Q: What does DFT-PBEsol give for lead metaniobate (Pbcn)?
A: The bulk elastic modulus is 103 GPa.

Task: estimate the r2SCAN+rVV10 result for silicon disulfide (P2$_1$/c).
Answer: bulk elastic modulus 19 GPa

Q: What does DFT-r2SCAN give for TaO(AsO$_4$) (P2$_1$2$_1$2$_1$)?
A: The bulk elastic modulus is 57 GPa.

Q: What does DFT-r2SCAN give for SrFe$_2$O$_4$ (P2$_1$)?
A: The bulk elastic modulus is 63 GPa.

Q: What does DFT-r2SCAN give for Zr$_3$N$_2$ (R$\bar{3}$c)?
A: The bulk elastic modulus is 206 GPa.

Q: What does DFT-r2SCAN give for ordered Na$_{0.5}$Li$_{0.5}$C$_6$ (P6/mmm)?
A: The bulk elastic modulus is 150 GPa.

Q: What does r2SCAN+rVV10 give for Cs2Ge2Te5 (C2/c)?
A: The bulk elastic modulus is 11 GPa.

Q: What does DFT-r2SCAN give for indium monosulfide (Fm$\bar{3}$m)?
A: The bulk elastic modulus is 66 GPa.

Task: estimate the DFT-r2SCAN result for In$_4$AsSe (P$\bar{3}$m1).
Answer: bulk elastic modulus 39 GPa

Task: estimate the DFT-r2SCAN result for ScHfOs2 (Fm-3m).
Answer: bulk elastic modulus 210 GPa

Task: estimate the DFT-r2SCAN result for tetragonal platinum(II) sulfide.
Answer: bulk elastic modulus 144 GPa

Q: What does DFT-r2SCAN give for Zn$_3$Al (R$\bar{3}$m)?
A: The bulk elastic modulus is 89 GPa.

Task: estimate the r2SCAN+rVV10 result for GaAl$_2$As$_3$ (I$\bar{4}$m2).
Answer: bulk elastic modulus 77 GPa

Task: estimate the DFT-r2SCAN result for KCu$_3$Sn$_2$O$_6$ (C2/m).
Answer: bulk elastic modulus 119 GPa

Q: What does DFT-r2SCAN give for PdSn4 (Ccce)?
A: The bulk elastic modulus is 65 GPa.
As measured, PdSn4 (Ccce) has a bulk modulus of 89 GPa (powder).

Q: What does DFT-r2SCAN give for LiAuGe$_2$Cl$_6$ (R$\bar{3}$)?
A: The bulk elastic modulus is 9 GPa.